According to rigid-ion Morse (force field), ordered Mg0.25Zn0.75O [Cm] (+4.5% biaxial strain parallel to (001)) has an energy difference ΔE with respect to the unstrained lattice of 22.00 meV atom⁻¹ and a mean in-plane stress σ∥ (positive = tensile) of 6.491 GPa. According to DFT (PBE), GaTaC2 [P63mc] has a volume of 14.0 Å^3/atom. According to MS2, La3Tl [Pm-3m] (ε_biax = +2.4% in the (001) plane, all other strains zero) has a calculated Eg of 0.00 eV. As measured, unstrained La3Tl (L1_2, AuCu3 type, Pm-3m) has a band gap of 0 eV (a metal, no gap). According to DFT (PBEsol), KCrH3 [Pm-3m] has a largest single-site spin moment (m_max) of 3.623 Bohr magnetons. According to DFT (r2SCAN), LaPd2 [P6/mmm] (-2% biaxial strain parallel to (0001)) has a mean density of states in a window of roughly ±0.2 eV centred on EF of 0.600 states/eV per atom and a mean carrier speed at the Fermi energy of 4.357 10⁵ m/s. At the DFT (PBEsol) level, Co2Ni3Cu2 [Cm] (-1.6% [001] uniaxial strain) shows a maximum distance from Cu to its first-shell neighbors of 2.526 Å and an average strain perpendicular to the loading direction of 0.598 %. At the PBE+D3 level, ZnTe [P6222] (remark: without LO-TO splitting) shows a top zone-centre optical mode of 206 1/cm. When ZnTe (zinc blende, F-43m) is measured, the highest zone-centre phonon is 177 cm⁻¹ (single crystal, 300 K, off-resonance Raman). At the DFT-LDA level, Fe5Co3Pd2 [P4/mmm] shows a magnetic moment of 1.87 μ_B/atom. According to DFT (PBEsol), In3Li5O4 [C2/m] (at p = 5 GPa) has a volume of 11.8 Å^3/atom. According to mBJ, In3GaN4 [Pm] (+1.2% shear strain between [010] and [100]) has a calculated minimum direct energy gap of 1.108 eV. According to WC, CaMgNH [I-4m2] (lattice parameters set to CaMgNF values) has a hole effective mass mh* harmonically averaged over directions of 1.043 m_e. According to rev-vdW-DF2, TiMo3Se4Te4 [Pm] (+1.2% biaxial strain parallel to (001)) has a length of lattice vector a of 6.255 Å, a lattice constant b of 3.478 Å, a c-axis length of 13.22 Å, a calculated density of 6.793 g cm⁻³, a mean nearest-neighbor separation of 2.620 Å and a shortest bond length from Ti to its first coordination sphere of 2.526 Å. At the DFT (PBEsol) level, YAgGe [P-62m] (-2% [11-20] uniaxial strain) (remark: doubtful: the k-mesh, or the interpolation on it, may be too coarse) shows a mean density of states in a window of roughly ±0.2 eV centred on EF of 0.142 states/eV per atom. At the PET-MAD-S 1.6+D3(BJ) (machine-learned potential) level, CaSe2 [I4/mmm] (+1% uniaxial strain along [001]) (remark: without LO-TO splitting) shows a top zone-centre optical mode of 246 1/cm. At the DFT (PBE) level, Fe3Co2Ni [Cmmm] (-1.5% [010] uniaxial strain) shows a maximum distance from Co to its first-shell neighbors of 3.081 Å and an average strain perpendicular to the loading direction of 0.600 %. According to DFT (PBEsol), TiMo2Si6 [C222] has a ΔHf of -0.62 eV/atom.